Computed values

Task: estimate the MEAM (force field) result for CoCu (P6̄m2, No. 187) (+0.8% uniaxial deformation along [112̄0]).
Answer: volume per atom 11.6 Å³/atom

Q: What does DFT (PBE) give for YScMn₂O₆ (P3̄m1, No. 164) (remark: not the ground state)?
A: The volume per atom is 12.1 Å³/atom.

Task: estimate the LAK result for CaMg₄Mn (P6̄m2, No. 187) (remark: doubtful: it includes the strain energy of another functional's geometry).
Answer: E_form 0.08 eV per atom

Measurements on BiI (C2/m) find a band gap of 0.14 eV (ARPES on cleaved).
Task: estimate the DFT-LDA result for beta-bismuth(I) iodide (C2/m, No. 12).
Answer: calculated lowest direct bandgap 0.631 eV

Task: estimate the DFT (r2SCAN) result for Al₃As₂Sb (P3m1, No. 156) (remark: doubtful).
Answer: static relative permittivity 10.9

Task: estimate the PET-OMat-S (machine-learned potential) result for NiCuZn₂ (Pmmm, No. 47) ((010) in-plane biaxial strain of +1.2%).
Answer: lowest zone-centre optic mode frequency (negative when imaginary) 132.9 cm⁻¹

Task: estimate the PET-OMAD-S (machine-learned potential) result for GaAlSb2 (R3m).
Answer: energy relative to the P4̄m2 ordering -1.014 meV atom⁻¹

Q: What does DFT (PBEsol) give for PtCuAl₄ (Cmmm, No. 65)?
A: The cell length a is 5.714 Å, the cell length b is 8.389 Å, the cell parameter along the c axis is 4.194 Å, the density is 6.055 g/cm^3 and the ⟨dNN⟩ is 2.525 Å.

Q: What does DFT (PBE) give for VWCP (R3m, No. 160)?
A: The density is 9.454 g/cm^3, the ⟨dNN⟩ is 2.193 Å, the cell length a is 3.103 Å, the cell parameter along the c axis is 17.55 Å and the mean P-site bond distance (CN = 6) is 2.575 Å.

Task: estimate the DFT (PBEsol) result for BaAlGeH (P3m1) (-0.75% uniaxial strain along [0001]).
Answer: lowest zone-centre optic mode frequency (negative when imaginary) 108.2 cm⁻¹

Q: What does r2SCAN+D3(BJ) give for TaMo₃S₇Te (Cm, No. 8) ((100) in-plane biaxial strain of -1%)?
A: The maximum first-shell S–neighbour separation r_max is 2.448 Å and the out-of-plane strain normal to (100) is 0.373 %.

Task: estimate the DFT (PBE) result for Li₉Ge₄ (P6₃/mmc, No. 194).
Answer: lowest zone-centre optic mode frequency (negative when imaginary) 34.83 cm⁻¹

Experiment gives unstrained In2O3 (corundum (α), R-3c) an optical gap of 3.7 eV.
Task: estimate the PBE0@PBE result for rh-diindium trioxide ((0001) in-plane biaxial strain of +3%).
Answer: calculated energy band gap 2.98 eV

Q: What does DFT-LDA give for K₂Sn₂AsSb (P3m1, No. 156) (-2% uniaxial deformation along [11̄00]) (remark: doubtful: the gap is so narrow that the bands may be inverted)?
A: The direction-averaged hole mass mh (harmonic mean) is 0.302 m_e.

Task: estimate the PW91 result for InAlO3 (P63/mmc).
Answer: E_form -2.30 eV per atom

Q: What does rev-vdW-DF2 give for VWN₂ (Pmn2₁, No. 31) ((001) in-plane biaxial strain of +3%)?
A: The calculated energy band gap is 0.00 eV.

Task: estimate the DFT (PBE) result for HfVO4 (P21).
Answer: magnetization M 0.17 μB per atom

Task: estimate the revPBE result for aluminium nitride (AlN) (-0.8% uniaxial deformation along [0001]).
Answer: direction-averaged hole mass mh (harmonic mean) 0.673 m_e

Task: estimate the PET-OMAD-S (machine-learned potential) result for MgZnO₂ (R3̄m, No. 166) (-2% uniaxial deformation along [11̄00]).
Answer: volume per atom 9.5 Å³/atom

Q: What does MS2 give for defect chalcopyrite mercury selenogallate (uniaxial [001] strain of +1.5%, laterally clamped)?
A: The direction-averaged hole mass mh (harmonic mean) is 0.277 m_e.

Measurements on GaP0.5As0.5 (alloy, F-43m) find a smallest direct gap of 2.04 eV (polycrystal, 1e+17 carriers per cm³, 300 K, electroreflectance).
Q: What does GW (G0W0 from PBE) give for Ga₂PAs (P3m1, No. 156) ((101̄0) in-plane biaxial strain of -2%)?
A: The calculated lowest direct bandgap is 1.383 eV.

Q: What does PBE+D3(BJ) give for MgCdPI (P3m1, No. 156)?
A: The B0 is 27 GPa.

Q: What does PBEsol0 give for tetragonal lead(II) titanate (+0.75% uniaxial deformation along [110])?
A: The calculated energy band gap is 3.89 eV.

Q: What does DFT (PBEsol) give for Pt₄Bi₇Sb (R3, No. 146) ((0001) in-plane biaxial strain of -1.6%)?
A: The cell length a is 9.243 Å, the cell parameter along the c axis is 11.98 Å, the density is 13.30 g/cm^3, the ⟨dNN⟩ is 2.718 Å, the distance from antimony to the closest atom in its first coordination shell is 2.651 Å and the maximum first-shell Sb–neighbour separation r_max is 2.989 Å.